DFT results

| Compound | Symmetry | Case | Method | Result | expt. |
|---|---|---|---|---|---|
| Ta4CoAl | P4/mcc | (101) surface, 7.8 Å film | DFT (r2SCAN) | average DOS within approximately ±0.2 eV of the Fermi level 0.926 states/eV per atom | - |
| TiAuZn2 | F-43m | (110) surface, 8.8 Å film | DFT (r2SCAN) | average DOS within approximately ±0.2 eV of the Fermi level 0.552 states/eV per atom | - |
| Mg2Rh6C(111) slab | Fm-3m, No. 225 | 4.5 Å slab | DFT (r2SCAN) | average DOS within approximately ±0.2 eV of the Fermi level 1.214 states/eV per atom | - |
| RbMnP | P4/nmm, No. 129 | - | DFT (PBEsol) | average DOS within approximately ±0.2 eV of the Fermi level 0.801 states/eV per atom; DOS spin polarization near E_F -50.45 %; maximum atom-resolved spin moment 1.666 μB | ordered moment = 3.87 μB (powder, for Mn, 12.5 K, neutron diffraction) |